Computed values

r²SCAN+U gives Ba2MnSiO6 in P21/m (remark: the magnetic order is undecided) a magnetization M of 0.3 μB/atom.
r2SCAN predicts that SrAuP in #194 has a ΔH_f of -1.1 eV atom⁻¹.
r2SCAN gives CsBiOF₂ in #12 a V/N of 21 Å³ per atom.
LDA predicts that HgTiO3 in R3c has a magnetization M of 0.0 μB/atom.
r2SCAN predicts that MnFeCrS₄ in #74 has a D_calc of 3.75 g/cc, an E_compound − E_competing phases of 32 meV/atom, a cohesive energy of the solid of 4.20 eV atom⁻¹ and an electronic density of states at the Fermi level N(E_F) of 0.04 per eV per atom.
HSE06 predicts that K2LiVO4 in I-4 has a theoretical band-gap energy of 5.6 eV.
r2SCAN predicts that CeCo2Ni3 in Cmmm has a D_calc of 8.88 g/cc, an E_compound − E_competing phases of 77 meV/atom, a cohesive energy of the solid of 4.71 eV atom⁻¹ and an electronic density of states at the Fermi level N(E_F) of 1.01 per eV per atom.
In experiments on GaTaO4 (P2/c), the band gap is 4.61 eV (powder, diffuse reflectance). DD-r²SCANH with spin-orbit coupling gives gallium orthotantalate in #12 a theoretical band-gap energy of 7.0 eV.
r2SCAN gives calcium metatantalate in #123 a magnetization M of 0.0 μB/atom.
r2SCAN predicts that NaAgI₂ in #65 has a magnetization M of 0.0 μB/atom.
r²SCAN+rVV10 predicts that CsBi₂F₇ in #225 has a ΔH_f of -2.4 eV atom⁻¹.
Experimentally, AuCd (trigonal, P31m) has a density of 14.02 g/cm³ (298 K, X-ray density, X-ray diffraction). r2SCAN predicts that AuCd in #162 has a D_calc of 12.94 g/cc, an E_compound − E_competing phases of 38 meV/atom, a cohesive energy of the solid of 2.42 eV atom⁻¹ and an electronic density of states at the Fermi level N(E_F) of 0.34 per eV per atom.